| Formula | Symmetry | System | observed | Theory | Remark | Result |
|---|---|---|---|---|---|---|
| hexagonal Cu3O | P6322 | using the Cu3N cell parameters | - | r2SCAN | - | average DOS within approximately ±0.2 eV of the Fermi level 0.169 states/eV per atom |
| monoclinic MgAlSiN3 | P21 | - | - | optB88-vdW | doubtful: it includes the strain energy of another functional's geometry | formation energy from the elements -1.5 eV/atom |
| tetragonal AlBP2 | P-4m2 | - | - | LDA | - | calculated band gap 0.6 eV |
| orthorhombic Ag2GeSTe2 | Cmc21 | - | - | SCAN+rVV10 | doubtful: it includes the strain energy of another functional's geometry | formation energy from the elements -0.1 eV/atom |
| tetragonal K2AgNbO4 | I-4 | - | - | HSE06 | - | formation energy from the elements -1.9 eV/atom |
| cubic MgLaCuGa | F-43m | - | - | PET-MAD-S 1.6 (machine-learned potential) | without LO-TO splitting | highest Γ-point phonon frequency 188 cm-1 |
| hexagonal close-packed iridium | - | - | - | MEAM (force field) | - | wavenumber of the lowest-lying optical phonon at the Brillouin zone centre (negative if imaginary) 144.3 cm-1 |
| Sn2PbGe3Te6 | P1 | - | - | evGW0@r²SCAN | - | calculated band gap 0.4 eV |
| monoclinic MgLi2SnSe3Te | Cm | - | - | PET-OMat-S (machine-learned potential) | - | Voigt–Reuss–Hill shear modulus 12.92 GPa; E_Hill 33.87 GPa; Hill-averaged Poisson ratio 0.310; longitudinal sound velocity v_l (polycrystalline) 3.476 km/s; shear sound speed (polycrystalline) 1.823 km/s; θ_D^el 200.3 K |
| Si3Ge2Sn | P3m1 | - | - | optB88-vdW | doubtful: it includes the strain energy of another functional's geometry | formation energy from the elements 0.1 eV/atom |
| wurtzite cadmium telluride | P63mc | - | CdTe (P63mc): band gap = 1.47 eV (film, UV-Vis absorption) | GW (G₀W₀@r²SCAN) | - | calculated band gap 1.7 eV |
| tetragonal AlGe2Sb | I-42d | -0.8% (001) biaxial strain | - | r2SCAN | without LO-TO splitting | highest Γ-point phonon frequency 375 cm-1 |